DFT results

* sodium niobate (R3m): revPBE V/N 13.0 Å³/atom [observed: NaNbO3 (Pbcm): volume 11.92 Å³/atom (diffraction)]
* titanium orthosilicate (F4̄3m): PBE V/N 20.9 Å³/atom
* antiperovskite Sc₃InB (Pm3̄m): r2SCAN V/N 20.6 Å³/atom [observed: volume 18.96 Å³/atom (diffraction)]
* TiGe2O6 (C2): SevenNet-l3i5 (machine-learned potential) V/N 16.4 Å³/atom
* O6 Ru1 Sn1 Sr2 (I4/m), (001) in-plane biaxial strain of -0.8%: PBEsol V/N 12.5 Å³/atom
* B1 zinc oxide, (001) in-plane biaxial strain of +0.5%: r2SCAN+D3(BJ)-ATM V/N 9.7 Å³/atom [observed: unstrained ZnO (P63mc): volume 11.80 Å³/atom (diffraction)]
* Cu6AlGa (Pmm2): PBE V/N 12.6 Å³/atom
* ordered PbHf₀.₅Ti₀.₅O₃ (Amm2): PBE V/N 14.0 Å³/atom
* ordered Hg₀.₂₅Cd₀.₂₅Zn₀.₅O (P3m1): PBE V/N 14.9 Å³/atom
* Hf1 O5 W1 (I4mm), P = 4 GPa: r2SCAN V/N 18.6 Å³/atom
* fluorite-type silica: BLYP V/N 8.2 Å³/atom [observed: SiO2 (P3221): volume 12.57 Å³/atom (diffraction)]
* rhombohedral double perovskite Ba₂BiTaO₆: MACE-MPA-0 (machine-learned potential) V/N 16.3 Å³/atom
* ordered Si₀.₅Ge₀.₅ (P3̄m1): GFN1-xTB (tight binding) V/N 23.2 Å³/atom
* ceria (cerium dioxide): PBEsol V/N 13.1 Å³/atom [observed: volume 13.18 Å³/atom (298 K, diffraction)]
* Ni2Ge (P63/mmc): PET-OMAD-S (machine-learned potential) V/N 11.4 Å³/atom
* copper: PBE+rVV10L V/N 11.8 Å³/atom [observed: volume 11.50 Å³/atom (diffraction)]